Simulation summary

Within r2SCAN+rVV10, Ni2CoSe4 (Cm) is found to have a modulus of rigidity of 41 GPa and an E-modulus of 107 GPa.
a (101̄1)-oriented ZrAsH surface (P6̄m2) was studied in r2SCAN meta-GGA, where its surface energy equals 1.5 J/m2.
NiPdTe (Pnma) was studied in r2SCAN+rVV10, where its spin polarization of the current (negative for minority spin) equals 0.00 %, its rms Fermi velocity equals 3.98 10⁵ m/s, its lowest Drude plasma frequency in any crystal direction equals 3.12 eV, its ρ × λ equals 17.2 10⁻¹⁶ Ω m², its (ρλ)_min (best transport axis) equals 12.5 10⁻¹⁶ Ω m² and its resistivity scaling figure of merit ρ0 × λ (worst axis) equals 23.6 10⁻¹⁶ Ω m².
Within r2SCAN meta-GGA, the (01-12) surface of silver subfluoride (Ag2F) (P-3m1) is found to have a surface energy of 0.7 J/m2.
Within HSE06 hybrid DFT, Ag₆IrF₁₂ (R3̄) is found to have a theoretical band gap Eg of 0.0 eV.
Within PBE0, PoO₂ (Fm3̄m) is found to have an E_form of -0.8 eV atom⁻¹. In experiments on it, the formation enthalpy is -60 kcal/mol (298 K).
Within AMSET without the carriers' screening of phonons (r2SCAN's bands fitted to HSE06's, with spin-orbit coupling), SnGe₄Te₄Se (R3m) (temperature: 600, bands: hse06, carriers: holes, doping: 19) is found to have a hole POP scattering rate at 600 K (undoped crystal) of 34.7 per ps and a Seebeck coefficient calculated with AMSET at 600 K and a hole concentration of 10¹⁹ cm⁻³ of 331 μV K⁻¹.
Within r2SCAN meta-GGA, a (120)-oriented HfO₂ surface (Pbcn) is found to have a surface energy of 1.6 J/m2.
Within r2SCAN meta-GGA, Tm₃Ru (Pnma) is found to have an E_form of -0.4 eV atom⁻¹.
Within r2SCAN meta-GGA, a (102)-oriented BeAl₂Te₄ surface (I4̄) is found to have a surface energy of 0.5 J/m2.
AlSiCN (P3m1) (gap: HSE06, wavelength: 193, period: 100, width: 30, height: 150) was studied in an index that was given by hand (remark: with an index that was given by hand), where its extinction ratio of the wire grid at 193 nm equals 24.7 dB, its wire grid polarizer transmission (193 nm) equals 17 %, its n_film(193 nm) equals 4.20 and its extinction coefficient k of the film at 193 nm equals 0.71.
Within r2SCAN meta-GGA, a (101̄)-oriented Cs₃Nd(PO₄)₂ surface (P2₁/m) (remark: perhaps lowered by a distortion) is found to have a surface energy of 0.3 J/m2.
a (201̄)-oriented Cs₂N₂F surface (C2/m) was studied in r2SCAN meta-GGA (remark: may be polar), where its surface energy equals 0.2 J/m2.
BiNiO(AsO₄) (P1̄) was studied in r2SCAN+U, where its volume equals 13 Å3/atom. In experiments on it, the volume is 12.98 Å³/atom (diffraction).
CaMnSe2 (P-4m2) was studied in r2SCAN meta-GGA, where its E_form equals -1.4 eV atom⁻¹.
Sm₃CuGeS₇ (P6₃) was studied in r2SCANh, where its E_form equals -1.8 eV atom⁻¹.
Tm3Al5O12 (Ia-3d) was studied in a fit to the RPA's screening (on r2SCAN's bands), where its reciprocal screening length equals 1.43 Å⁻¹.
MgBe₂Te₃ (Imm2) was studied in r2SCAN meta-GGA, where its electronic part of the relative permittivity at the r²SCAN level equals 6.28.
Ba₂GeSi₃O₁₀ (P2₁) was studied in Boltzmann equation in r2SCAN, where its relative coherence contribution to the lattice thermal conductivity at 300 K (BTE, r2SCAN) equals 26.00 %, its r2SCAN BTE mode-averaged phonon linewidth normalized by frequency at 300 K equals 3.90 % and its average lattice thermal conductivity at 300 K (r2SCAN) equals 1.45 W/(m K).
Within derived from AMSET without the carriers' screening of phonons (r2SCAN's bands fitted to HSE06's, with spin-orbit coupling), and from the phonons' Boltzmann equation (r2SCAN+rVV10), OsSbTe (P2₁/c) is found to have an n-type zT_max at 600 K with κ_lat extrapolated from 300 K of 0.085.
CaAl₂O₄ (P2₁/m) was studied in DFT (PBEsol), where its modulus of rigidity equals 94 GPa and its E-modulus equals 236 GPa.
Within r2SCAN meta-GGA, BaAs (P-62m) is found to have a volume of 36 Å3/atom.
Within r2SCAN meta-GGA, Ga₂GeO₄ (Ama2) is found to have a total magnetic moment per atom of 0.0 μ_B/atom.
Within PBEsol, for the best-conducting or the mean polarisation, Ti₄Zn₂O (C2/m) (wavelength: 555, thickness: 200) (remark: above a zero of ε1 at 2.45 eV that is too damped to count) is found to have an energy of the lowest-lying plasmon mode for the most conducting or the mean polarization of 15.37 eV.
double perovskite La₂FeCrO₆ (P2₁/c) was studied in r2SCAN+U, where its E_form equals -3.0 eV atom⁻¹.
Within r2SCAN+U+rVV10, HfVCl₆ (P3̄1c) is found to have a D_calc of 3.75 g cm⁻³ and a ΔE vs. competing phases of -19 meV atom⁻¹.
cristobalite-type BAsO4 (I-4) was studied in first-order quasi-harmonic phonons in HSE06 (with r2SCAN's k-mesh correction), where its HSE06 equilibrium volume at 300 K with phonon contributions equals 11.78 Å3/atom, its fraction of the positive contribution to thermal expansion canceled by modes with negative Grüneisen parameters at 300 K (HSE06) equals 4 %, its HSE06 axial thermal expansivity along a at T = 300 K equals 7.4 ×10⁻⁶ K⁻¹, its coefficient of linear thermal expansion αb along b at 300 K calculated with the HSE06 hybrid functional equals 7.4 ×10⁻⁶ K⁻¹, its thermal expansion coefficient along the c axis at 300 K (HSE06) equals -0.1 ×10⁻⁶ K⁻¹ and its lowest principal CTE at 300 K (HSE06) equals -0.1 ×10⁻⁶ K⁻¹. In experiments on it, the volume is 11.26 Å³/atom (diffraction).
Within PBE0, Sr₃CaHf₄O₁₂ (Pm) is found to have a total magnetic moment per atom of 0.0 μ_B/atom.
Ag2CdSiSe4 (I-42m) was studied in strained cells' levels (r2SCAN, without spin-orbit coupling), where its valence-band deformation potential equals 2.2 eV.
Within r2SCAN meta-GGA, BaCd4Ge2 (Cmmm) is found to have a D_calc of 7.23 g cm⁻³, a ΔE vs. competing phases of 20 meV atom⁻¹, a cohesive energy of 2.30 eV atom⁻¹ and an electronic DOS g(EF) of 0.26 per eV per atom.
Within r2SCAN meta-GGA, the (010) surface of Mg3Nb2O8 (C2/m) (remark: may be polar) is found to have a surface energy of 2.3 J/m2.
Bi₃Mo₂SbO₁₂ (P1) (temperature: 900, doping: 19) was studied in r2SCAN meta-GGA, where its Nv*K* for 10¹⁹ electrons/cm³ at T = 900 K equals 0.7, its n-type PF_best/PF_worst at 900 K and the optimal doping for the best axis equals 47.9, its complexity factor at 900 K under 10¹⁹ cm⁻³ hole doping equals 0.2 and its p-type PF_best/PF_worst at 900 K and the optimal doping for the best axis equals 9.6.